DFT results

With r²SCAN, we obtain for orthorhombic calcium pernitride (CaN₂) (space group Immm) an atomic volume of 13.8 Å^3/atom.
With r²SCAN, we obtain for monoclinic Nb₂MoSi₂ (space group C2/m) an atomic volume of 15.8 Å^3/atom.
With PBEsol, we obtain for cubic CaMgCd₄ (space group F4̄3m) an atomic volume of 22.9 Å^3/atom.
With r²SCAN, we obtain for hexagonal KNaBeH₄ (space group P6₃) an atomic volume of 13.9 Å^3/atom.
Calculations on tetragonal Rh₂PtIn (space group I4/mmm) with r²SCAN yield an atomic volume of 15.5 Å^3/atom.
Calculations on orthorhombic Ni₃BeB₄ (space group Pmm2) with r²SCAN yield an atomic volume of 7.8 Å^3/atom.
Calculations on rock-salt strontium monoselenide with optB86b-vdW yield an atomic volume of 30.4 Å^3/atom. In the lab, it shows a volume of 30.23 Å³/atom (diffraction).
With r²SCAN, we obtain for rhombohedral KNa₂Au₃Sb₂ (space group R3̄m) an atomic volume of 26.5 Å^3/atom.
With r²SCAN+rVV10, we obtain for orthorhombic Cd₂AlCl₅ (space group I222) an atomic volume of 31.0 Å^3/atom.
Calculations on tetragonal ScAl₂ (space group I4₁/amd) with LDA yield an atomic volume of 17.2 Å^3/atom.
Calculations on Pt5InGe (space group P4/mmm) with r²SCAN yield an atomic volume of 16.3 Å^3/atom.
With r²SCAN, we obtain for kesterite Ag₂ZnGeS₄ an atomic volume of 21.5 Å^3/atom.
Calculations on Li3Rh4H4 (space group P-6m2) with r²SCAN yield an atomic volume of 9.3 Å^3/atom.
With r²SCAN, we obtain for cubic MoZn₂ (space group Fd3̄m) an atomic volume of 13.7 Å^3/atom.
Calculations on tetragonal ReAl₂ (space group I4/mmm) with r²SCAN yield an atomic volume of 14.4 Å^3/atom.
Calculations on monoclinic Sr₅Au₄ (space group P2₁/c) with PBEsol yield an atomic volume of 30.1 Å^3/atom.
Calculations on trigonal CsAu₃S₂ (space group P3̄m1) with r²SCAN yield an atomic volume of 30.1 Å^3/atom. Measurements on it find a volume of 28.11 Å³/atom (diffraction).
Calculations on monoclinic Zr₃NbCuAl (space group C2) with PBE yield an atomic volume of 19.1 Å^3/atom.
Calculations on tetragonal DyOBr (space group P4/nmm) with r²SCAN+D4 yield an atomic volume of 20.3 Å^3/atom.
Calculations on rock-salt silver monobromide with optB86b-vdW yield an atomic volume of 23.8 Å^3/atom. Measurements on it find a volume of 24.04 Å³/atom (diffraction).
With r²SCAN, we obtain for tetragonal HfW₂N (space group I4/mmm) an atomic volume of 13.8 Å^3/atom.
Calculations on TiOF2 (space group Cmcm) with r²SCAN+rVV10 yield an atomic volume of 11.5 Å^3/atom.
Calculations on LiAlS2 (space group I-42d) with r²SCAN yield an atomic volume of 19.8 Å^3/atom.
With r²SCAN+D4, we obtain for monoclinic beta-molybdic anhydride an atomic volume of 13.2 Å^3/atom. When MoO3 (Pnma) is measured, the volume is 12.68 Å³/atom (diffraction).